First-principles data

According to r²SCAN+rVV10, chalcopyrite copper gallium sulfide has a cell volume per atom of 18.4 Å³/atom. In the lab, it shows a volume of 18.75 Å³/atom (diffraction).

At the r²SCAN+rVV10 level, the (0001) SbSc2Se2 surface (R-3m, rhombohedral) shows a surface energy σ of 0.15 J m-2.

According to DFT (r2SCAN), ordered In0.25Ga0.75As (P-43m, cubic) has a cell volume per atom of 24.1 Å³/atom.

At the rev-vdW-DF2 level, H2N3Zr2 (R-3m, rhombohedral) shows a crystal density of 5.14 g/cm3, an energy above the convex hull of competing phases of 77 meV/atom and a density of states at the Fermi energy of 0.16 per eV per atom.

According to r²SCAN+rVV10, Ag2CdSe2SiTe2 (C2, monoclinic) has a formation enthalpy of -0.29 eV per atom.

According to DFT (r2SCAN), Hf3N2Si2 (P63/mmc, hexagonal) has a bulk elastic modulus of 200 GPa.

According to DFT (r2SCAN), Ni5Tl2Ga (I4/mmm) (remark: the magnetic order is undecided) has a magnetic moment per atom of 0.20 μB per atom.

At the r²SCAN+rVV10 level, As12Ba4Ga6Te (I-43m, cubic) shows a magnetic moment per atom of 0.00 μB per atom.

According to r²SCAN+U, Ni17O48V12 (C2/m, monoclinic) (remark: the magnetic order is undecided) has a largest atomic magnetic moment of 1.68 μB, a magnetisation μ0M of 0.45 T, an absolute value of the spin polarization at EF of 100 % and an energy advantage of parallel spin alignment over the best alternative arrangement of 0.0 meV per magnetic atom.

At the r²SCAN+U+rVV10 level, AsFeO7S (P-3, trigonal) shows a magnetic moment per atom of 0.00 μB per atom.

At the DFT (PBEsol) level, the (112) surface of TiTaN3 (Cmcm) shows a surface energy σ of 1.41 J m-2.

At the an optimally tuned hybrid with spin-orbit coupling level, Be6Ge3N20Si7Zn4 (Pm, monoclinic) shows a calculated band-gap energy of 5.31 eV.